We ran HSE06 on BaCaAu<sub>4</sub>Si<sub>4</sub> (#65) and found that its mean atomic volume is 20.1 Å3/atom. When Pt<sub>5</sub>Al (#189) is calculated with PBEsol (remark: without LO-TO splitting), the highest phonon wavenumber at q = 0 (without LO–TO splitting) is 220 cm⁻¹. When V<sub>5</sub>Si (#166) (using the Ti<sub>5</sub>Si cell parameters) is calculated with HSE06, the calculated E<sub>gap</sub> is 0.00 eV. When HP3-SiS<sub>2</sub> (+1.5% [110] uniaxial strain) is calculated with PET-OMat-S (machine-learned potential), the mean atomic volume is 23.5 Å3/atom. Experiment gives unstrained SiS2 (I-42d) a volume of 21.34 Å³/atom (diffraction). When Ba<sub>4</sub>Hf<sub>3</sub>ZrO<sub>12</sub> (#123) is calculated with MACE-MPA-0 (machine-learned potential), the formation energy from the elements is -3.49 eV per atom. When TiMo<sub>3</sub> (#225) is calculated with RPA@r2SCAN, the formation energy from the elements is -0.08 eV per atom. We ran r²SCAN on InGa<sub>2</sub>AlAs<sub>4</sub> (#38) (-3% [100] uniaxial strain) (remark: without LO-TO splitting) and found that its highest phonon wavenumber at q = 0 (without LO–TO splitting) is 361 cm⁻¹. When SnSSe (#156) is calculated with HSE06+D3(BJ), the calculated E<sub>g</sub> (direct) is 1.786 eV. When La<sub>4</sub>CuIn<sub>3</sub> (#25) (-1% [010] uniaxial strain) is calculated with HSE06, the N(E) within ~0.2 eV of E<sub>F</sub> is 0.716 states/eV per atom, the strain energy per atom is 0.386 meV/atom and the uniaxial stress (+ tensile, − compressive) is -0.412 GPa. When AuRh (P-6m2) is calculated with HISS, the net magnetization is 0.69 μB/atom. We ran r²SCAN on In4As2PSb (I-4) (-1% biaxial strain in the (001) plane) and found that its lowest zone-center optical phonon frequency (negative if imaginary) is 51.11 cm⁻¹. We ran r²SCAN on InGa<sub>2</sub>AlP<sub>4</sub> (#38) and found that its ρ<sub>calc</sub> is 3.898 g/cm³, its avg. NN distance r<sub>NN</sub> is 2.383 Å, its lattice constant a is 3.932 Å, its lattice constant b is 7.866 Å, its cell parameter along the c axis is 11.16 Å and its average nearest-neighbor distance at the 4-coordinate P site is 2.412 Å. When HfAu<sub>2</sub>Zn (#123) is calculated with PBEsol, the lowest zone-center optical phonon frequency (negative if imaginary) is 71.82 cm⁻¹, the phonon-induced electrical resistivity parallel to the basal plane at 300 K is 14.08 uOhm cm, the phonon-limited electrical resistivity ρ<sub>c</sub> at 300 K is 21.41 uOhm cm, the electron-phonon mass enhancement parameter λ is 0.562 and the electron mean free path at 300 K is 6.436 nm. We ran r²SCAN on SrAgI<sub>3</sub>Br<sub>3</sub> (#1) and found that its calculated E<sub>gap</sub> is 0.00 eV. We ran Hartree-Fock on ScAgO<sub>2</sub> (#194) and found that its calculated E<sub>g</sub> (direct) is 11.94 eV. We ran PBE0 on BaSrSn<sub>2</sub>S<sub>6</sub> (#38) and found that its calculated E<sub>gap</sub> is 1.59 eV.